DFT results

We ran r2SCAN meta-GGA on Ba6InGe2 (Immm) and found that its magnetization is 0.059 T and its DOS spin polarization at E_F is 18 %.
When the 119Sn Mössbauer parameters of TbZnSn (P6_3/mmc) is calculated with r2SCAN meta-GGA, the Sn isomer shift δ (vs. CaSnO3 or SnO2) is 1.70 mm/s, the electric quadrupole splitting at the tin nucleus is 0.36 mm/s, the principal EFG component V_zz at the Sn site is -4.38 ×10²¹ V/m² and the EFG asymmetry parameter η at the Sn site is 0.00.
When ZrMoZn4 (F-43m) is calculated with r2SCAN meta-GGA, the Zr 4d projected DOS at the Fermi level (states/eV per Zr atom) is 0.34, the Mo 4d projected DOS at the Fermi level (states/eV per Mo atom) is 1.19 and the Zn 3d projected DOS at the Fermi level (states/eV per Zn atom) is 0.012.
We ran r²SCAN+U on Al3CrO6 (R3) and found that its Al–O nearest-neighbor distance is 1.84 Å and its Cr–O nearest-neighbor distance is 1.96 Å.
When BaCa2Mg (P4mm) is calculated with r2SCAN meta-GGA, the ε_2^inter(0.5 eV) is 87, the ε_2^inter(0.75 eV) is 60, the ε_2^inter(1 eV) is 23, the ε_2^inter(1.25 eV) is 14, the ε_2^inter(1.5 eV) is 10 and the ε_2^inter(2 eV) is 5.7.
We ran r2SCAN meta-GGA on Cs2YbF5 (C2/m) and found that its effective mass of holes in the b direction is 46 m₀.
We ran r2SCAN meta-GGA on Ti2Mn4Ge3C3 (C2/c) and found that its ρλ product along the least favorable axis is 36.9 ×10⁻¹⁶ Ω m².
We ran r2SCAN meta-GGA on MgP8N14 (Cmcm) and found that its Pugh's ductility index (B/G) is 1.33, its longitudinal speed of sound is 8.87 km s⁻¹, its transverse sound velocity is 5.43 km s⁻¹, its average speed of sound is 6.00 km s⁻¹, its Debye temperature is 810 K and its minimum phonon thermal conductivity is 2.3 W/(m K).
When C8H14 (P21/c) is calculated with r²SCAN+rVV10, the cell volume per atom is 8.2 A^3/atom. When C8H14 (P21/c) is measured, the volume is 8.99 Å³/atom (150 K, diffraction).
When Sc4Hf (Cmmm) is calculated with r2SCAN meta-GGA, the formation energy from the elements is 0.11 eV atom⁻¹.
When La3Pt4In4 (Immm) is calculated with r2SCAN meta-GGA, the CIE 1976 lightness is 74, the CIE a* is 0.00, the b* is -4 and the chroma C* is 4.
When ordered LaSe0.5S0.5 (Pmmn) is calculated with r²SCAN+rVV10, the reflectance (λ = 450 nm) is 21 %, the reflectance (λ = 550 nm) is 19 %, the reflectance (λ = 633 nm) is 54 % and the reflectance (λ = 650 nm) is 59 %.